r2SCAN+rVV10 run on SrCaMgP2 [Cmc21] finished: net magnetic moment = 0.0 μB/atom
r2SCAN+rVV10 run on Ag2HgGeSe4 [Pmn21] finished: net magnetic moment = 0.0 μB/atom
r2SCAN+rVV10 run on Ni2Te4I [C2/m] (remark: the magnetic order is undecided) finished: net magnetic moment = 0.1 μB/atom
r2SCAN run on Li2Mg2Si4O11 [P-1] finished: net magnetic moment = 0.0 μB/atom
r2SCAN run on CeMn4Al8 [I4/mmm] finished: net magnetic moment = 0.0 μB/atom
HSE06 run on PbGa2O4 [Ama2] finished: net magnetic moment = 0.0 μB/atom
r2SCAN run on sodium cyanate (NaOCN) [R3m] finished: net magnetic moment = 0.0 μB/atom
r2SCANh run on CuHg12Cd11O24 [C2/m] (remark: the magnetic order is undecided) finished: net magnetic moment = 0.0 μB/atom
r2SCAN run on PtICl [P-1] finished: net magnetic moment = 0.0 μB/atom
HSEsol run on Mg8Sn8BiSb15 [C2] finished: net magnetic moment = 0.0 μB/atom
r2SCAN+rVV10 run on Ba16ZrSn7S32 [P1] finished: net magnetic moment = 0.0 μB/atom
r2SCAN run on Y15AlZr16O56 [R-3m] finished: net magnetic moment = 0.0 μB/atom
r2SCAN run on dysprosium dialuminide (DyAl2) [Fd-3m] (remark: 4f moments left out) finished: net magnetic moment = 0.0 μB/atom; vs expt.: saturation moment per atom = 3.043 μB (powder, 4.2 K, vibrating-sample magnetometry)
r2SCAN run on BaZnGeS4 [I222] finished: net magnetic moment = 0.0 μB/atom
r2SCAN run on Zr4AlN2 [P63/mmc] (remark: the magnetic order is undecided) finished: net magnetic moment = 0.1 μB/atom
r2SCAN+rVV10 run on CsNdS2 [P63/mmc] (remark: 4f moments left out) finished: net magnetic moment = 0.0 μB/atom
PBEsol run on Ti5Hg2C3 [R-3m] finished: net magnetic moment = 0.0 μB/atom
r2SCAN+U run on SrFe2(PO4)2 [P21/c] finished: net magnetic moment = 0.0 μB/atom
HSE06 run on Pb2ZnMnO6 [R3] finished: net magnetic moment = 0.5 μB/atom
r2SCAN run on K2Nb3Se6 [R32] finished: net magnetic moment = 0.0 μB/atom
HSE06+D3 run on Ga3(NO2)4(NO3)16As [I-4] finished: net magnetic moment = 0.0 μB/atom
r2SCAN+U run on Na12Co4TaO4(CO3)4(PO4)3 [P1] finished: net magnetic moment = 0.0 μB/atom
r2SCAN run on Ag7ZnCr8Zr8S32 [Fmm2] (remark: the magnetic order is undecided) finished: net magnetic moment = 0.0 μB/atom
r2SCAN+rVV10 run on Ba3PtO4 [P4/mbm] finished: net magnetic moment = 0.0 μB/atom
vdW-DF-cx run on Ba2RhZn [P63/mmc] finished: net magnetic moment = 0.0 μB/atom
r2SCAN run on Ra8ZrTi7O24 [I4mm] finished: net magnetic moment = 0.0 μB/atom
r2SCAN run on Zr3Ta2C5 [R-3m] finished: net magnetic moment = 0.0 μB/atom
HSE06 run on silver indium molybdate (AgInMo2O8) [C2] finished: net magnetic moment = 0.0 μB/atom
r2SCAN run on MgCd2Se2S [Cc] finished: net magnetic moment = 0.0 μB/atom
r2SCAN run on FePd2Cu [P4/mmm] finished: net magnetic moment = 0.9 μB/atom
r2SCAN run on Ba8Sr8Ca8WMo7O48 [F-43m] finished: net magnetic moment = 0.0 μB/atom
HSE06 run on Ag2CdSiTeSe3 [Cm] finished: net magnetic moment = 0.0 μB/atom